1. CsAc2CuS4 (space group Cmcm): HSE06 calculated band gap E$_{g}$ 2.19 eV
2. LaNiC$_{2}$ (lanthanum nickel carbide) (space group Amm2, orthorhombic): r²SCAN mean atomic volume 13.9 A^3/atom
3. CsInS$_{2}$ (space group I4/mcm, tetragonal): PBE calculated lowest direct bandgap 2.15 eV
4. AsF$_{3}$ (arsenic(III) fluoride) (space group R3c, rhombohedral): r2SCAN+D4 net magnetic moment μ 0.00 μB per atom
5. LaCrO4 (space group I41/amd): r2SCAN+U calculated band gap E$_{g}$ 0.50 eV
6. HgIn$_{2}$Se$_{4}$ (mercury indium selenide) (space group Fd-3m, cubic): r2SCAN+rVV10 mean atomic volume 26.6 A^3/atom [experiment: HgIn2Se4 (I-4): volume 28.00 Å³/atom (diffraction)]
7. LiBF$_{4}$ (lithium fluoroborate) (space group I-4, tetragonal): r²SCAN crystallographic density D$_{x}$ 1.76 g/cm³, energy above the lowest-energy combination of other phases 14 meV per atom [experiment: LiBF4 (orthorhombic): density 1.967 g/cm³]
8. LiOH·2H$_{2}$O (space group P1, triclinic): HSE06 calculated lowest direct bandgap 6.97 eV
9. SrTi2N2Br4 (space group P21/m): HSE06 calculated band gap E$_{g}$ 1.48 eV
10. BaAlSnH (space group P3m1): HSE06 net magnetic moment μ 0.00 μB per atom
11. NbSn$_{13}$ (space group Pm, monoclinic): r²SCAN formation energy per atom 0.10 eV/atom
12. ZrH (zirconium monohydride) (space group Pm-3, cubic), without spin polarization: r²SCAN formation energy per atom -0.42 eV/atom
13. Eu$_{2}$ZnH$_{4}$Br$_{2}$ (space group C2, monoclinic): r²SCAN formation energy per atom -1.01 eV/atom
14. Zn$_{2}$FeScO$_{5}$ (space group P6$_{3}$/mmc, hexagonal): r2SCAN+U calculated band gap E$_{g}$ 2.10 eV
15. MgRu$_{2}$Sb (space group Fm-3m, cubic): r²SCAN energy above the lowest-energy combination of other phases 39 meV per atom, density of states at the Fermi energy 0.35 per eV per atom
16. Mg2Ir5B2P (space group P4/mbm): PBE formation energy per atom -0.47 eV/atom
17. GdLu$_{3}$O$_{6}$ (space group R3, rhombohedral): PBE formation energy per atom -3.46 eV/atom
18. Fe$_{2}$PdO$_{4}$ (space group I4$_{1}$/amd, tetragonal): r2SCAN+U net magnetic moment μ 1.14 μB per atom
19. Ag$_{2}$TiO$_{3}$ (silver titanate) (space group Imm2, orthorhombic): r2SCAN+rVV10 mean atomic volume 12.2 A^3/atom [experiment: Ag2TiO3 (C2/c): volume 13.18 Å³/atom (diffraction)]
20. VMn$_{2}$B$_{3}$ (space group C2/c, monoclinic): r²SCAN crystallographic density D$_{x}$ 6.17 g/cm³, energy above the lowest-energy combination of other phases 62 meV per atom, energy of cohesion 5.51 eV/atom, density of states at the Fermi energy 0.40 per eV per atom
21. LiInSnF6 (space group R3): r²SCAN crystallographic density D$_{x}$ 4.36 g/cm³, energy above the lowest-energy combination of other phases 76 meV per atom, energy of cohesion 4.08 eV/atom
22. Zr$_{5}$Cu$_{3}$ (space group P6$_{3}$/mcm, hexagonal): r²SCAN net magnetic moment μ 0.17 μB per atom
23. KPH2 (space group P21/m): r²SCAN calculated band gap E$_{g}$ 2.53 eV
24. Pb$_{2}$LaClF$_{6}$ (space group R3m, rhombohedral): r2SCANh formation energy per atom -3.15 eV/atom
25. TlVF$_{6}$ (space group R-3m, rhombohedral): r²SCAN net magnetic moment μ 0.00 μB per atom
26. ReTa₃S₆ (space group Pm): r²SCAN modulus of rigidity (G) 60 GPa, Young modulus 152 GPa
27. RaGe$_{3}$ (space group R-3m, rhombohedral): r²SCAN crystallographic density D$_{x}$ 6.58 g/cm³, energy above the lowest-energy combination of other phases 112 meV per atom, energy of cohesion 3.58 eV/atom, density of states at the Fermi energy 0.07 per eV per atom
28. Rb$_{2}$BaBr$_{4}$ (space group I-42d, tetragonal): r2SCAN+rVV10 calculated lowest direct bandgap 5.06 eV
29. BaLa$_{2}$CoS$_{5}$ (space group I4/mcm, tetragonal): r²SCAN calculated band gap E$_{g}$ 0.68 eV
30. K$_{2}$Te$_{3}$ (potassium tritelluride) (space group Pnma, orthorhombic): r2SCAN+rVV10 formation energy per atom -0.86 eV/atom
31. Ca$_{2}$Fe$_{2}$O$_{5}$ (dicalcium ferrite) (space group Pmm2, orthorhombic): r2SCAN+U crystallographic density D$_{x}$ 4.14 g/cm³, energy above the lowest-energy combination of other phases 87 meV per atom [experiment: Ca2Fe2O5 (orthorhombic, Pnma): density 4026 kg/m³ (X-ray density)]
32. Na$_{2}$SrTiO$_{4}$ (space group I-42m, tetragonal): r2SCANh formation energy per atom -2.72 eV/atom